We ran r2SCAN+SOC on PtPd3Au2 (P4/mmm) and found that its V/N is 15.7 Å^3/atom. When HfTaVC2 (R3m) is calculated with r2SCAN, the V/N is 12.5 Å^3/atom. We ran PBEsol on BiNbO4 (C2/c) and found that its V/N is 13.0 Å^3/atom. Experimentally, BiNbO4 (P-1) has a volume of 13.55 Å³/atom (diffraction). When CaAsP2 (P-1) is calculated with OFR2, the V/N is 21.0 Å^3/atom.